Simulation summary

orthorhombic Ni4Ca2B4ON [Cmmm, #65] by BEEF-vdW => mean atomic volume 11 Å³ per atom
tetragonal Pd4S [P-42_1c, #114] by DFT-PBEsol (remark: without LO-TO splitting) => maximum zone-center phonon frequency (no LO-TO splitting) 326 cm-1
half-Heusler CoMnTe, uniaxial strain ∥ [111]: +1.5% by DFT-PBEsol => average DOS within approximately ±0.2 eV of the Fermi level 0.419 states/eV per atom, avg. Fermi velocity vF 4.594 10⁵ m/s, spin polarization P close to the Fermi level 100 %, largest atomic spin magnetic moment 3.454 μB, strain-induced change in total energy 1.584 meV per atom, uniaxial stress σ (positive in tension) 2.083 GPa
orthorhombic Ir3Os [Cmmm, #65] by r2SCAN+SOC => average DOS within approximately ±0.2 eV of the Fermi level 0.809 states/eV per atom, avg. Fermi velocity vF 6.444 10⁵ m/s
cubic Co4NiTa [F-43m, #216] by DFT-r2SCAN (remark: without LO-TO splitting) => maximum zone-center phonon frequency (no LO-TO splitting) 394 cm-1
rock-salt PbTe [Fm-3m, #225], uniaxial strain ∥ [111]: +2.4% by DFT-r2SCAN => mean atomic volume 35 Å³ per atom; vs lab value: unstrained PbTe (Fm-3m): volume = 33.60 Å³/atom (diffraction)
tetragonal Ru2LaSrGe2 [P4mm, #99] by DFT-r2SCAN => calculated density 6.979 g cm⁻³, average nearest-neighbour interatomic distance 2.706 Å, cell parameter a 4.358 Å, length of lattice vector c 7.192 Å, average of the 9 shortest interatomic distances from the La site 3.141 Å
trigonal Cd2SeTe [P3m1, #156] by DFT-r2SCAN => G_VRH 14.13 GPa, Hill Young's modulus EH 38.28 GPa, elastic stiffness c11 63.86 GPa, elastic stiffness c12 36.42 GPa, elastic stiffness c13 30.23 GPa